Simulation summary

Task: estimate the PBEsol result for trigonal Ga₂InN₂As [P3m1] (+1.2% (101̄0) biaxial strain).
Answer: average volume per atom 16.4 Å3/atom

Q: What does PBEsol give for cubic In₂CaO₄ [Fd3̄m]?
A: The G_Hill is 39.13 GPa, the E_VRH is 106.8 GPa, the C11 is 160.3 GPa, the C12 is 116.6 GPa and the C44 is 57.84 GPa.

Q: What does PET-MAD-S 1.6 (machine-learned potential) give for monoclinic HgCu₂GeTe₃Se [Cm]?
A: The θD from elastic constants is 196.2 K.

Task: estimate the WC result for tetragonal SnBe₂GeAs₄ [I4̄] (remark: doubtful).
Answer: me* 0.30 m_0

Task: estimate the PBEsol result for orthorhombic NiCoPt₂Ca₂P₄ [C222].
Answer: ΔHf -0.85 eV/atom

Task: estimate the r²SCAN result for tetragonal Pb₂PdLaSi [I4mm] (cell parameters taken from LaPdGe₂Si).
Answer: nearest-neighbor distance averaged over all atoms 2.552 Å and average distance from the Pb site to its 4 nearest neighbors 2.621 Å

Task: estimate the r²SCAN result for trigonal PtLaSbO₆ [P312].
Answer: static dielectric constant 13.2

Task: estimate the r²SCAN result for tetragonal Sn₂InAu₂Sb [P4̄m2].
Answer: ΔHf -0.06 eV/atom

Task: estimate the r²SCAN result for monoclinic Sc₃ZrY₄P₄ [C2/m].
Answer: average volume per atom 20.9 Å3/atom

Q: What does TASK give for orthorhombic TiGe [Immm]?
A: The electronic DOS in a window of about ±0.2 eV centered on the Fermi energy is 0.702 states/eV per atom.

Q: What does SevenNet-l3i5 (machine-learned potential) give for V₂CSn MAX phase [P6₃/mmc] (remark: without LO-TO splitting)?
A: The highest Γ-point phonon frequency is 554 1/cm.

Task: estimate the r²SCAN result for orthorhombic InS [Pnnm] (-3% (010) biaxial strain) (remark: without LO-TO splitting).
Answer: highest Γ-point phonon frequency 335 1/cm
In experiments on unstrained InS (Pnnm), the highest zone-centre phonon is 317.6 cm⁻¹ (single crystal, 300 K, Raman scattering).